Calculated properties

r2SCAN+rVV10 gives ZrSn2PtS8 [P3m1] (ε = +3% along [1-100], all other strain components zero) (remark: doubtful) a hole mass (harmonic mean over directions) of 2.709 m_e.
DFT (r2SCAN) gives Lu3ZrAs4 [Cmmm] a bulk modulus of 96 GPa.
evGW0@r2SCAN predicts that GaBP2 [P-4m2] has a calculated smallest direct gap of 1.651 eV.
DFT (PBEsol) gives ZnGeO3 [Pnma] a calculated band gap of 1.92 eV.
rVV10 gives C5H7N11O6 [P-1] a volume of 9.8 Å³/atom. In experiments on it, the volume is 9.97 Å³/atom (150 K, diffraction).
PBEsol+SOC gives UTi2O6 [C2/m] a largest spin moment on one atom of 1.316 μB and a largest orbital moment on one atom, in size of 2.258 μB.
DFT (PBEsol) gives MgZnSe2 [R3m] (+2.4% biaxial strain parallel to (10-10), zero out-of-plane strain) an electron effective mass of 0.12 m_e.
DFT (PBEsol) predicts that BaAuSeF [P4/nmm] (at the lattice parameters of BaAgSeF) has a mean distance to the nearest neighbour of 2.688 Å and a mean distance from the Au site to its 8 nearest neighbours of 2.892 Å.
DFT (r2SCAN) predicts that Ti3V3MoCo [R-3] has a lattice constant a of 6.783 Å, a lattice constant c of 17.26 Å, a density of 6.537 g/cm³ and a mean distance to the nearest neighbour of 2.424 Å.
r2SCAN+D3(BJ) gives W3S2Se4 [P3m1] (+0.5% strain applied along the [11-20] axis) a calculated band gap of 0.70 eV.
HSE06@PBE predicts that CdZn2O3 [I-4m2] has a calculated smallest direct gap of 1.722 eV.
hybrid DFT (HSE06) predicts that cubic PdSe2 (sheared by +1.8% between the [110] and [001] axes) has a calculated band gap of 0.00 eV. In experiments on unstrained PdSe2 (layered pentagonal, Pbca), the band gap is 0.5 eV (optical transmission and reflection).
hybrid DFT (HSE06) gives RuCo2Si4 [R-3m] a calculated band gap of 0.00 eV.
WC predicts that FeVSb2O8F2 [P-1] has a formation energy of -1.64 eV/atom.
HSE06+BSE predicts that YBiC3N6 [Cm] has a median energy of the optical transitions of 5.286 eV.
DFT (LDA) predicts that PbSnSeTe [Amm2] (remark: doubtful: it includes the strain energy of another functional's geometry) has a formation energy of -0.34 eV/atom.